First-principles data

In the lab, HfO2 (P21/c) at ambient pressure shows a highest zone-centre phonon of 773 cm⁻¹ (Raman scattering). optB88-vdW gives anatase hafnium oxide (pressurized to 12 GPa) (remark: without LO-TO splitting) an ω_max(Γ) of 709 cm⁻¹. r2SCAN meta-GGA predicts that CaYCu4 in F-43m has a lowest zone-center optical phonon frequency (negative if imaginary) of 91.50 cm⁻¹. rVV10 gives trigonal HfSn₃SSe₇ in P3m1 a volume per atom of 26.3 Å3/atom. DFT-LDA predicts that tetragonal Ni₂Al₃ in I4/mmm has an average DOS within approximately ±0.4 eV of the Fermi level of 0.273 states/eV per atom. DFT-LDA gives trigonal CsKSbH in P3m1 a m_e* of 0.33 m₀. MACE-MPA-0 (machine-learned potential) gives tetragonal Ta₈Ge₃C in P422 a lowest zone-center optical phonon frequency (negative if imaginary) of 72.00 cm⁻¹. rSCAN gives TiSiC2 in R3m (-0.5% uniaxial strain along [0001]) a ΔE vs. the undeformed cell of 0.349 meV per atom and a σ (uniaxial, tension positive) of -1.764 GPa. MACE-MPA-0 (machine-learned potential) predicts that trigonal Cd₄HgZnTe₆ in P3m1 has a volume per atom of 35.6 Å3/atom. AK13 predicts that orthorhombic scandium arsenate in Cmmm has a mean high-frequency relative permittivity of 4.282 and a direction-averaged n(0) of 2.069. GGA-PBEsol predicts that LaAu4Pd in F-43m has an E_form of -0.50 eV/atom. BEEF-vdW gives SrPtSO6 in P312 a bulk modulus of 111 GPa. r2SCAN meta-GGA gives rhombohedral ordered Ga₀.₄Al₀.₆P₀.₆As₀.₄ in R3m a volume per atom of 21.4 Å3/atom. GGA-PBEsol predicts that monoclinic TiGeN₂O in Cc has a mean high-frequency relative permittivity of 4.927 and a direction-averaged n(0) of 2.220. r2SCAN meta-GGA gives cubic Sr₂ZrFeO₆ in Fm3̄m a theoretical density of 5.494 g/cc, a nearest-neighbor distance averaged over all atoms of 2.115 Å, a unit-cell edge length a of 7.967 Å and a ⟨d_NN⟩ (Sr site, 12-fold coordination) of 2.818 Å. r2SCAN meta-GGA predicts that triclinic ordered Zn₀.₂₅Cd₀.₇₅P₂ in P1 has a volume per atom of 22.4 Å3/atom. HSE06 hybrid DFT gives monoclinic HgMnSSe in Cm (remark: not the ground state) a magnetic moment of 1.25 μ_B/atom. BEEF-vdW predicts that tetragonal ordered Rb₀.₅Na₀.₅GaSi in P4mm (in the unit cell of RbNaAl₂Si₂) has a calculated bandgap energy of 0.00 eV. rev-vdW-DF2 gives rhombohedral ordered HgS₀.₂₅Se₀.₇₅ in R3̄m (remark: doubtful: it includes the strain energy of another functional's geometry) an E_form of -0.06 eV/atom. MACE-MPA-0 (machine-learned potential) predicts that tetragonal Zr₂MoAg in P4/mmm has a bulk modulus of 120 GPa. HSE03 gives orthorhombic SnSi₅ in Imm2 a calculated smallest direct gap of 0.953 eV. evGW0@r²SCAN gives cubic ordered Mg₀.₂₅Hg₀.₇₅Te in P4̄3m a calculated bandgap energy of 0.70 eV. HISS gives rhombohedral TlGaSSe in R3m a calculated smallest direct gap of 1.093 eV. r²SCAN+rVV10 predicts that Y4HfRu in P4/mmm has an average DOS within approximately ±0.2 eV of the Fermi level of 1.050 states/eV per atom. PET-MAD-S 1.6 (machine-learned potential) gives trigonal Ga₂AlBP₄ in P3m1 (ε_biax = -1.5% in the (101̄0) plane) a ΔE vs. the undeformed cell of 5.448 meV per atom and a mean in-plane stress (negative in compression) of -3.320 GPa. rVV10 predicts that MgMnSi in P4/nmm (remark: not the ground state) has an elastic constant C13 of 53.48 GPa, an elastic constant C33 of 172.5 GPa, an elastic constant C44 of 47.28 GPa, a maximum spin magnetic moment on a single atom of 1.835 Bohr magnetons and a Poisson's ratio ν_H in the Hill approximation of 0.263. r2SCAN meta-GGA gives HgCd4SSe4 in Imm2 a calculated smallest direct gap of 0.724 eV. GGA-PBEsol gives rhombohedral Mg₂Zn₃Al in R3̄m (ε_biax = +0.8% in the (0001) plane) (remark: without LO-TO splitting) an ω_max(Γ) of 348 cm⁻¹. r2SCAN meta-GGA predicts that monoclinic Ba₂BiNbO₆ in C2/m has a distance from barium to the closest atom in its first coordination shell of 2.698 Å and a distance from Ba to its farthest first-shell neighbor of 2.828 Å. r2SCAN meta-GGA predicts that Zn2AlBiO6 in R3 (-3% biaxial strain in the (11-20) plane, other dimensions held) has a ΔE vs. the undeformed cell of 24.31 meV per atom and a mean in-plane stress (negative in compression) of -12.86 GPa. GGA-PBEsol gives orthorhombic TiSi₃C₄ in Pmm2 a m_e* of 0.47 m₀. r2SCAN meta-GGA gives tetragonal Zr₂PdAu₃ in P4mm an E_form of -0.74 eV/atom. HSE06 hybrid DFT gives cubic HfCu₂Al in Fm3̄m (in the unit cell of TiCu₂Al) an average DOS within approximately ±0.2 eV of the Fermi level of 0.226 states/eV per atom and an average electron speed at the Fermi level of 9.785 10⁵ m/s.